First-principles data

crystal	space group	system	functional	result	expt.
MnTe	Cmc21	-	DFT (PBE)	calculated band gap E_g 1.31 eV	MnTe (P63/mmc): band gap = 1.27 eV
TaNbSb2O10	Pm	+1.5% biaxial strain in the (100) plane, other dimensions held	DFT (PBEsol)	electron band mass 0.50 m_0	-
LiAu3	Pm-3m	-	r2SCAN meta-GGA	D(E) averaged from about 0.2 eV below to about 0.2 eV above E_F 0.301 states/eV per atom; mean magnitude of the group velocity on the Fermi surface 7.841 10⁵ m/s	-
rock salt lanthanum monoselenide	-	-	TPSS	V/N 28.3 Å^3/atom	volume = 27.65 Å³/atom (diffraction)
Mo1 W1	Cmmm, no. 65	-	DFT (PBEsol)	D(E) averaged from about 0.2 eV below to about 0.2 eV above E_F 0.543 states/eV per atom; mean magnitude of the group velocity on the Fermi surface 7.513 10⁵ m/s	-
beta-HGaO2	Pmn21, no. 31	-	PET-OMAD-S (machine-learned potential)	polycrystalline shear modulus in the Voigt-Reuss-Hill approximation 101.4 GPa; isotropic Young's modulus in the Voigt–Reuss–Hill (VRH) scheme 249.6 GPa; Poisson's ratio (Hill) 0.231; longitudinal sound speed in the polycrystalline material 7.303 km/s; aggregate shear-wave velocity V_S 4.321 km/s; Θ_D (elastic) 716.9 K	-
Mo1 S9 W2	Cmmm, no. 65	P = 0.5 GPa	DFT-LDA	D(E) averaged from about 0.4 eV below to about 0.4 eV above E_F 0.625 states/eV per atom	-
Au4 Bi1 In7	Amm2, no. 38	+2.4% (100) biaxial strain	DFT (PBE)	longest In bond length in the first coordination shell 3.508 Å; out-of-plane strain ε_⊥ for the (100) orientation -2.575 %	-